Computed values

Compound  Space group  Case  Method  Remark  Calculated band gap [eV]  lab value
orthorhombic As2Ga3P(010) surface  Imm2  thickness t = 11.8 Å  LDA  -  0.87  -
trigonal ordered Ga0.5Al0.5As  P3m1  -  HSE06@PBE  -  1.49  -
monoclinic NbS4W  Cm  2D sheet, 1L nanosheet  r²SCAN+rVV10  -  0.00  -
AlAs3GaIn  -  (010)-oriented film, thickness ≈ 10 Å, indexed as {100} in the underlying tetragonal cell, Sb substituted for the outermost As  HSE06@PBE  -  0.86  -
tetragonal O6PbSn2Sr  P4/mmm  -  PBEsol  -  1.36  -
tetragonal B2C2La  P4/mbm  -  PBE  -  0.00  -
monoclinic GeN4Si2(010) surface  P2_1/m  thickness t = 4.5 Å  LDA  -  0.54  -
trigonal ordered CdS0.5Te0.5(11-20) surface  P3m1  thickness t = 6.5 Å  HSE06  -  2.64  -
trigonal C2Si(11-20) surface  P3m1  thickness t = 5.9 Å  HSE03  -  0.80  -
rock-salt SnSe  Fm-3m  (110) surface, 6.3 Å film  HSEsol  -  0.00  bulk SnSe (B29, Pnma): band gap 0.88 eV
cubic AlSb(110) surface  -  thickness t = 19.8 Å  HSE06@PBE  -  1.26  bulk AlSb (sphalerite, F-43m): band gap 1.6 eV (298 K)
tetragonal FeLiP(100) surface  P4/nmm  thickness t = 5.5 Å  WC  doubtful  0.00  -
scheelite-type GeHfO4(001) surface  -  thickness t = 10.4 Å  PBE  -  3.83  -
LiYNCl  R3m  (11-20) surface, 3.5 Å film  PBE  -  1.87  -
wurtzite MgO  P63mc  (10-10) surface, 8.6 Å film  HSE06  -  4.33  bulk MgO (NaCl type, Fm-3m): band gap 8.0 eV
MgTe  F-43m  (110) surface, 11.5 Å film  HSE06@PBE  -  3.21  bulk MgTe (F-43m): band gap 3.6 eV
CsKPtCl3Br3  R3m  (11-20) surface, 7.5 Å film  HSEsol  -  3.02  -
monoclinic ordered HfSe0.75S1.25  Cm  2D sheet, 1L nanosheet  HSE06@PBE  -  1.70  -
monoclinic Ga2InSe3  Cm  2D sheet, 1L nanosheet  HSE06@PBE  -  2.45  -
monoclinic PtS4Sn  P2/m  2D sheet, 1L nanosheet  GLLB-SC  -  2.07  -
trigonal Cd2S3TeZn2(11-20) surface  P3m1  thickness t = 10.1 Å  PBE0+D3(BJ)  -  2.74  -
monoclinic MoSSe3W  Cm  -  HSE06@PBE  -  1.35  -
triclinic B2BrLaO4  P-1  -  HSE06@PBE  -  6.01  -
Ga5BAs6  P31m  -  HSE06@PBE  -  1.08  -
Hf3Sn4Te16Zr  -  2D sheet  LDA  -  0.00  -
hexagonal AgCl  P6_3mc  -  HSE06@PBE  -  2.62  AgCl (phase not stated): band gap 3.2 eV (50 K)
cubic MnOsVZr(110) surface  F-43m  thickness t = 8.8 Å  PBE  doubtful  0.00  -
trigonal ordered In0.5Ga0.5Se  P-3m1  -  HSE06@PBE  -  1.10  -
orthorhombic Al3As3InP  Pmm2  -  LDA  -  1.19  -
tetragonal ordered Sn0.5Si0.5O2(100) surface  I-4  thickness t = 10.5 Å  HSEsol  -  4.29  -
α-quartz SiO2  P3221  -  PBE  -  5.68  band gap 9.0 eV (quartz, approximate)
orthorhombic GaNbO4(010) surface  Cmmm  thickness t = 10.0 Å  HSE06@PBE  -  3.65  -